Simulation summary

Q: What does PBEsol give for the (11-20) surface of Mg6Y2Zr (space group P6/mmm) (8.9 Å film)?
A: The work function is 3.76 eV.

Q: What does HSE06 give for a Mg-for-Zn substitution (MgZn) in NiZnAs (space group #216) (on 1 of 8 sublattice sites)?
A: The substitution energy is -0.54 eV.

Task: estimate the r2SCAN result for phenacite-type Zn<sub>2</sub>GeO<sub>4</sub>.
Answer: heat of formation -1.74 eV atom⁻¹

Task: estimate the TM result for an ordered Mg<sub>0.4</sub>Cd<sub>0.2</sub>Zn<sub>0.4</sub>Te(100) slab (space group #119) (t<sub>film</sub> = 8.9 Å) (remark: doubtful: it includes the strain energy of another functional's geometry).
Answer: surface formation energy 0.34 J m-2

Q: What does HSE06 give for a Li-for-Ga substitution (LiGa) (9-fold site) in CaCo<sub>2</sub>Ga<sub>3</sub> (space group #63) (on 1 of 12 sublattice sites)?
A: The density of states within about 0.4 eV of the Fermi energy is 0.416 states/eV per atom.

Task: estimate the HSE06 result for BaMnAlIn<sub>2</sub> (space group #123) (remark: doubtful: the cell and its end members may not have kept one structure).
Answer: formation energy referenced to the Pm-3m phases of BaMnAl<sub>3</sub> and BaMnIn<sub>3</sub> 241.2 meV per atom

Q: What does PBEsol give for Y<sub>2</sub>Pt<sub>2</sub>GaSn<sub>2</sub> (space group #1)?
A: The density of states within about 0.4 eV of the Fermi energy is 0.439 states/eV per atom and the formation energy referenced to the C2/m phases of Y<sub>2</sub>Pt<sub>2</sub>Ga<sub>3</sub> and Y<sub>2</sub>Pt<sub>2</sub>Sn<sub>3</sub> is -11.65 meV per atom.

Task: estimate the r2SCAN+SOC result for a MgHfAs<sub>2</sub>(11-20) slab (space group #160) (t<sub>film</sub> = 3.8 Å) (remark: doubtful: it includes the strain energy of another functional's geometry).
Answer: surface formation energy 0.73 J m-2

Q: What does HSE06 give for Fe<sub>9</sub>ReGe<sub>8</sub> (space group #189) (far configuration)?
A: The density of states within about 0.4 eV of the Fermi energy is 0.332 states/eV per atom, the spin polarization P close to the Fermi level is -1.53 %, the total spin magnetic moment of the cell is 46.82 μ_B and the largest local magnetic moment (spin contribution) is 2.811 μ_B.

Q: What does HISS give for HfRuFeGa (space group #216)?
A: The net magnetic moment μ is 0.23 Bohr magnetons per atom.

Q: What does vdW-DF-cx give for a SrAgIn(10-10) slab (space group #189) (t<sub>film</sub> = 13.5 Å)?
A: The calculated band gap E<sub>g</sub> is 0.00 eV.

Experimentally, CaV2O5 (Pmmn) has a = 3.6 Å (X-ray diffraction, on the paper's own axes).
Task: estimate the r2SCAN result for CaV<sub>2</sub>O<sub>5</sub> (space group #59) (remark: not the ground state).
Answer: cell length a 3.568 angstrom, lattice parameter b 11.31 angstrom and cell length c 4.957 angstrom